First-principles data

Measurements on Bi2O3 (α) find a band gap of 2.85 eV (indirect).
Q: What does HSE06@PBE give for Bi2O3 in Fd-3m?
A: The calculated band gap E$_g$ is 3.89 eV.

Q: What does HSE06@PBE give for K2SnCl6 in P21/c?
A: The calculated band gap E$_g$ is 4.22 eV.

Measurements on LiCl (Fm-3m) find a band gap of 9.4 eV (NaCl structure).
Task: estimate the PBE+D3 result for rock-salt LiCl in Fm-3m.
Answer: calculated band gap E$_g$ 6.42 eV

Q: What does LAK give for GeSi3C3Sn in Pmm2?
A: The calculated band gap E$_g$ is 0.00 eV.

Q: What does PBE0@PBE give for SnGeO4 in Cmmm?
A: The calculated band gap E$_g$ is 3.51 eV.

Task: estimate the DFT (PBE) result for FePtNi$_4$ in P3m1 (under biaxial strain of +1% in the (0001) plane, other dimensions fixed).
Answer: calculated band gap E$_g$ 0.00 eV

Task: estimate the DFT (r2SCAN) result for Co4GeSi3 in R3 (+2% uniaxial strain along [11-20]).
Answer: calculated band gap E$_g$ 0.00 eV

Task: estimate the DFT (r2SCAN) result for InGa2AlP4 in Pm (on the lattice of InGa2AlAs4).
Answer: calculated band gap E$_g$ 0.81 eV

Experimentally, WSe2 (P63/mmc) has a band gap of 1.3 eV (2H, time-resolved ARPES).
Task: estimate the GW (G0W0 from LDA) result for 2H-WSe$_2$ (remark: doubtful).
Answer: calculated band gap E$_g$ 0.96 eV

Q: What does PBE0 give for Cd$_2$ZnSSe$_2$ in I$\bar{4}$m2?
A: The calculated band gap E$_g$ is 2.43 eV.

Q: What does DFT (PBEsol) give for HfNb$_3$O$_8$ in Cmmm?
A: The calculated band gap E$_g$ is 0.00 eV.

Q: What does HSE06@PBE give for ordered AlP$_{0.5}$As$_{0.5}$ in R3m?
A: The calculated band gap E$_g$ is 2.04 eV.